Calculated properties

- Li2MnSe4Zr in No. 10, (001)-layered antiferromagnetic order: PBEsol magnetic moment per atom 0.00 Bohr magnetons per atom
- CoIn3Pt2 in No. 164: PBEsol magnetic moment per atom 0.19 Bohr magnetons per atom
- CoTa7 in No. 139: r²SCAN magnetic moment per atom 0.07 Bohr magnetons per atom
- Ni3FePt4 in P4/mmm: LAK magnetic moment per atom 0.99 Bohr magnetons per atom
- AlCoPt6 in No. 123: PBEsol magnetic moment per atom 0.00 Bohr magnetons per atom
- LaCrC2 in Amm2: BLYP magnetic moment per atom 0.33 Bohr magnetons per atom
- Co5Cu in No. 65, biaxially strained by +2.25% in the (100) plane, cell otherwise fixed: r²SCAN magnetic moment per atom 1.57 Bohr magnetons per atom
- CoO8Sr4Ti in No. 65, pressurized to 8 GPa: r²SCAN magnetic moment per atom 0.07 Bohr magnetons per atom
- CoPdPt4 in No. 47: GAM magnetic moment per atom 0.71 Bohr magnetons per atom
- FeNiPt6 in No. 123, +1.5% (001) biaxial strain: PBEsol magnetic moment per atom 0.18 Bohr magnetons per atom
- CoPt in No. 164, biaxially strained by +1% in the (0001) plane, cell otherwise fixed: LAK magnetic moment per atom 1.18 Bohr magnetons per atom; vs lab value: unstrained CoPt (tetragonal, P4/mmm): saturation moment per atom 1.18 μB
- Co6TaTi in No. 107: PBEsol+SOC magnetic moment per atom 0.58 Bohr magnetons per atom
- Hf3S8V in No. 166: rev-vdW-DF2 (remark: doubtful) magnetic moment per atom 0.08 Bohr magnetons per atom
- O6OsRhSr2 in No. 148: optB88-vdW magnetic moment per atom 0.28 Bohr magnetons per atom
- BaCo2Pb2 in No. 139: LDA magnetic moment per atom 0.19 Bohr magnetons per atom
- Nb2O8VW in No. 65: PBEsol (remark: not the ground state) magnetic moment per atom 0.17 Bohr magnetons per atom
- CsF5KMoO in No. 44, -1% (010) biaxial strain: HSE06 magnetic moment per atom 0.11 Bohr magnetons per atom
- Fe17La2 in No. 166: LDA magnetic moment per atom 1.29 Bohr magnetons per atom
- Fe5GeNi6 in No. 12: r2SCAN+rVV10 magnetic moment per atom 1.51 Bohr magnetons per atom
- Co2Mn in No. 227, fixed TiCo2 cell: SCAN magnetic moment per atom 2.42 Bohr magnetons per atom
- Co5Ni in No. 65: HSEsol magnetic moment per atom 1.71 Bohr magnetons per atom
- IrCo6Pt5 in Cmmm: r²SCAN magnetic moment per atom 1.27 Bohr magnetons per atom
- CoIrMgZr in No. 215: LDA magnetic moment per atom 0.09 Bohr magnetons per atom
- F6MgMnRb2 in No. 123, +1% (001) biaxial strain: PBEsol (remark: not the ground state) magnetic moment per atom 0.50 Bohr magnetons per atom
- InMn2Rh3 in P4/mmm, +0.8% uniaxial strain along [001]: PBEsol magnetic moment per atom 1.38 Bohr magnetons per atom
- CoIr2MoSi3Zr2 in No. 38: PBEsol magnetic moment per atom 0.04 Bohr magnetons per atom
- gadolinium trihydride in No. 194, +2% (0001) biaxial strain: HSE06 magnetic moment per atom 1.75 Bohr magnetons per atom
- Ni7Pd in No. 187: PBEsol magnetic moment per atom 0.60 Bohr magnetons per atom
- Fe2PtV3 in No. 156: r²SCAN (remark: doubtful) magnetic moment per atom 0.40 Bohr magnetons per atom
- As2CeRu2 in No. 139: PBEsol magnetic moment per atom 0.08 Bohr magnetons per atom; vs lab value: saturation moment per atom 0.234 μB (powder, in a saturating field, along c, 2 K, high-field magnetisation along the easy axis)
- Pt2SnU in No. 194, +0.8% (0001) biaxial strain: r²SCAN magnetic moment per atom 0.48 Bohr magnetons per atom
- MnPt2 in No. 12: r²SCAN magnetic moment per atom 0.00 Bohr magnetons per atom